Task: estimate the PBEsol result for Ti2RuPtGa2 [P-6m2, no. 187].
Answer: average DOS within approximately ±0.2 eV of the Fermi level 0.568 states/eV per atom, modulus of rigidity (Hill average) 50.36 GPa, VRH-averaged elastic modulus E 138.5 GPa, elastic tensor component C11 314.4 GPa, elastic tensor component C12 181.2 GPa and elastic tensor component C13 101.7 GPa

Task: estimate the mBEEF result for Ga2PSb [P3m1, no. 156] (uniaxially strained by +1% along [1-100]).
Answer: average DOS within approximately ±0.2 eV of the Fermi level 0.027 states/eV per atom

Q: What does optB88-vdW give for L21 Co2FeAl (uniaxially strained by -1.5% along [111])?
A: The average DOS within approximately ±0.2 eV of the Fermi level is 0.296 states/eV per atom, the ⟨v_F⟩ is 5.767 10⁵ m/s, the spin polarisation near the Fermi level is 44.19 %, the largest atomic spin magnetic moment is 2.684 Bohr magnetons, the total energy per atom referenced to zero strain is 2.784 meV per atom and the axial stress under uniaxial loading (tensile positive) is -5.268 GPa.
As measured, CoFe0.5Al0.5 (Pm-3m) has an ordered moment of 2.68 μB (film, 10 nm, for Fe, 300 K, XMCD sum rules).

Q: What does HSE06 give for Ta2V2C3 [R3m, no. 160] (in the Ta2Nb2C3 lattice)?
A: The average DOS within approximately ±0.2 eV of the Fermi level is 0.256 states/eV per atom.

Task: estimate the vdW-DF-cx result for PdCuIn2 [P4/mmm].
Answer: average DOS within approximately ±0.2 eV of the Fermi level 0.286 states/eV per atom and ⟨v_F⟩ 9.602 10⁵ m/s

Q: What does MS-B86bl give for Zr7Mo [P4/mmm, no. 123]?
A: The average DOS within approximately ±0.2 eV of the Fermi level is 1.560 states/eV per atom.

Task: estimate the BLYP result for D022 VNi3 [I4/mmm, no. 139] (uniaxial [001] strain of +1.6%, laterally clamped).
Answer: average DOS within approximately ±0.2 eV of the Fermi level 0.790 states/eV per atom, ⟨v_F⟩ 2.492 10⁵ m/s, total energy per atom referenced to zero strain 2.519 meV per atom and axial stress under uniaxial loading (tensile positive) 4.171 GPa

Task: estimate the HSE06 result for VReP2 [P-3m1, no. 164].
Answer: average DOS within approximately ±0.2 eV of the Fermi level 0.385 states/eV per atom and ⟨v_F⟩ 5.584 10⁵ m/s

Q: What does PBEsol give for MgRh5 [R32, no. 155] (under an applied pressure of 3 GPa)?
A: The average DOS within approximately ±0.2 eV of the Fermi level is 1.397 states/eV per atom.

Task: estimate the PBEsol result for La2AuAg3 [Pmm2] (at 3 GPa).
Answer: average DOS within approximately ±0.2 eV of the Fermi level 0.878 states/eV per atom

Q: What does r2SCAN give for Zr3CN [R32, no. 155]?
A: The average DOS within approximately ±0.2 eV of the Fermi level is 0.739 states/eV per atom.

Q: What does r2SCAN-L give for Al2Te3 [R-3m]?
A: The average DOS within approximately ±0.2 eV of the Fermi level is 0.216 states/eV per atom.

Q: What does MS-B86bl give for Ge2C [I-4m2, no. 119]?
A: The average DOS within approximately ±0.2 eV of the Fermi level is 0.038 states/eV per atom.

Q: What does PBEsol give for CaIrSn [P4/nmm, no. 129] (under an applied pressure of 3 GPa)?
A: The average DOS within approximately ±0.2 eV of the Fermi level is 0.474 states/eV per atom.

Task: estimate the PBEsol result for SnGe4C [I-4m2, no. 119] (under an applied pressure of 1 GPa).
Answer: average DOS within approximately ±0.2 eV of the Fermi level 0.249 states/eV per atom

Q: What does mBEEF give for TiMoRu3Ir3 [P4mm]?
A: The average DOS within approximately ±0.2 eV of the Fermi level is 0.766 states/eV per atom.

Q: What does LDA give for Ag3AuSn2 [P-3m1, no. 164] (in the Pd3AuSn2 lattice)?
A: The average DOS within approximately ±0.2 eV of the Fermi level is 0.330 states/eV per atom.

Q: What does HSE06 give for TiMoSi [Ima2, no. 46]?
A: The average DOS within approximately ±0.2 eV of the Fermi level is 0.455 states/eV per atom.

Q: What does HSE12+SOC give for Pd5InP [P4/mmm, no. 123]?
A: The average DOS within approximately ±0.2 eV of the Fermi level is 0.137 states/eV per atom.

Q: What does r2SCAN give for AuSn [P6/mmm, no. 191] (in the CuSn lattice) (remark: doubtful)?
A: The average DOS within approximately ±0.2 eV of the Fermi level is 0.350 states/eV per atom.

Q: What does PBEsol give for NbMo2 [P4/nmm, no. 129]?
A: The average DOS within approximately ±0.2 eV of the Fermi level is 0.558 states/eV per atom, the modulus of rigidity (Hill average) is 99.35 GPa, the VRH-averaged elastic modulus E is 262.5 GPa, the elastic tensor component C11 is 430.8 GPa, the elastic tensor component C12 is 161.2 GPa and the elastic tensor component C13 is 152.9 GPa.

Task: estimate the LDA result for SrPt3Al2 [P6/mmm].
Answer: average DOS within approximately ±0.2 eV of the Fermi level 0.281 states/eV per atom

Q: What does r2SCAN give for TaRh2 [P63/mmc]?
A: The average DOS within approximately ±0.2 eV of the Fermi level is 0.827 states/eV per atom.

Q: What does r2SCAN give for V4AlMo3 [Fmmm, no. 69]?
A: The average DOS within approximately ±0.2 eV of the Fermi level is 0.695 states/eV per atom.

Task: estimate the rMS-RPBEl result for ZrRhCuSn [F-43m, no. 216].
Answer: average DOS within approximately ±0.2 eV of the Fermi level 0.289 states/eV per atom and ⟨v_F⟩ 2.623 10⁵ m/s

Q: What does WC give for YPdP [P63/mmc, no. 194] ((0001)-plane biaxial strain: +3%, cell clamped out of plane) (remark: doubtful: the average over energy may be far from the value at the Fermi level itself, and can even change the other way)?
A: The average DOS within approximately ±0.2 eV of the Fermi level is 0.360 states/eV per atom.

Q: What does optB86b-vdW give for W2IrNi [Pmm2, no. 25]?
A: The average DOS within approximately ±0.2 eV of the Fermi level is 0.660 states/eV per atom and the ⟨v_F⟩ is 4.264 10⁵ m/s.

Task: estimate the LDA result for Sc4AsSbBi2 [P2/m, no. 10].
Answer: average DOS within approximately ±0.2 eV of the Fermi level 0.202 states/eV per atom

Task: estimate the PBEsol result for A15 Nb3Sn [Pm-3n] (-0.8% uniaxial strain along [001]).
Answer: average DOS within approximately ±0.2 eV of the Fermi level 1.379 states/eV per atom, total energy per atom referenced to zero strain -0.772 meV per atom and axial stress under uniaxial loading (tensile positive) -0.477 GPa

Task: estimate the HSE06 result for Pd5Sn [R32, no. 155] (in the Au5Sn lattice).
Answer: average DOS within approximately ±0.2 eV of the Fermi level 0.439 states/eV per atom

Task: estimate the r2SCAN result for BaCrNiAs2 [I-4m2, no. 119] ((100)-plane biaxial strain: +1.2%) (remark: doubtful).
Answer: average DOS within approximately ±0.2 eV of the Fermi level 0.351 states/eV per atom, spin polarisation near the Fermi level 97.11 %, largest atomic spin magnetic moment 2.905 Bohr magnetons, total energy per atom referenced to zero strain 2.586 meV per atom and mean biaxial stress (tension positive) 1.594 GPa

Task: estimate the r2SCAN result for MgAgIn [F-43m, no. 216].
Answer: average DOS within approximately ±0.2 eV of the Fermi level 0.389 states/eV per atom, ⟨v_F⟩ 11.35 10⁵ m/s, modulus of rigidity (Hill average) 17.06 GPa, VRH-averaged elastic modulus E 46.66 GPa, elastic tensor component C11 79.10 GPa and elastic tensor component C12 48.32 GPa